Mn₂Se₃ (space group R-3)
functional: DFT-HSE06
highest spin moment of any atom: 3.797 Bohr magnetons

VSeTe (space group P-3m1)
functional: r2SCAN+rVV10
highest spin moment of any atom: 1.062 Bohr magnetons

PbNiCl₄ (space group C2/m), -4.5% (100) biaxial strain, out-of-plane dimension fixed
functional: rev-vdW-DF2
highest spin moment of any atom: 1.423 Bohr magnetons
strain energy per atom: 31.93 meV per atom
⟨σ∥⟩ (tension positive): -4.834 GPa

TaTiV₂O₈ (space group Cm), -3% (001) biaxial strain, out-of-plane dimension fixed
functional: r2SCAN+D3(BJ)
highest spin moment of any atom: 1.065 Bohr magnetons

Li₂Mn₃TaO₈ (space group C2/m)
functional: DFT-HSE06
highest spin moment of any atom: 3.771 Bohr magnetons

NiCO3 (space group R-3c), spins ferromagnetic
functional: DFT-PBE
highest spin moment of any atom: 1.618 Bohr magnetons
experiment: NiCO3 (R-3c): ordered moment 1.9 μB (for Ni, at 4.5 K, by neutron diffraction, on a powder)

CdNiCl₄ (space group C2/m), uniaxially strained by +1.2% along [010]
functional: rVV10
highest spin moment of any atom: 1.495 Bohr magnetons
strain energy per atom: 0.597 meV per atom
σ (uniaxial, tension positive): 0.702 GPa

Cs2MnTe2 (space group Ibam)
functional: PBEsol+U
highest spin moment of any atom: 4.544 Bohr magnetons

Ba₂FeAs₂O₈ (space group C2/m)
functional: DFT-r2SCAN
highest spin moment of any atom: 3.660 Bohr magnetons

RbMgCrF7 (space group Cmcm)
functional: PBE+U
highest spin moment of any atom: 2.120 Bohr magnetons

Li₄FeNi₃O₈ (space group R-3m)
functional: PBE+U
highest spin moment of any atom: 4.050 Bohr magnetons

Sr₂VTeO₆ (space group R-3m)
functional: DFT-r2SCAN
highest spin moment of any atom: 2.520 Bohr magnetons

CCoTS (space group Fmm2), uniaxially strained by +2% along [001]
functional: PBE+U
highest spin moment of any atom: 2.405 Bohr magnetons

Li₃V₆O₁₆ (space group Pm)
functional: PBE+U
highest spin moment of any atom: 0.890 Bohr magnetons

Ca₃BiNiO₆ (space group C2/c)
functional: DFT-r2SCAN
highest spin moment of any atom: 1.020 Bohr magnetons

manganese(II) telluride (space group I-4m2)
functional: DFT-HSE06
highest spin moment of any atom: 4.404 Bohr magnetons
experiment: MnTe (NiAs type, P63/mmc): ordered moment 5 μB (for Mn)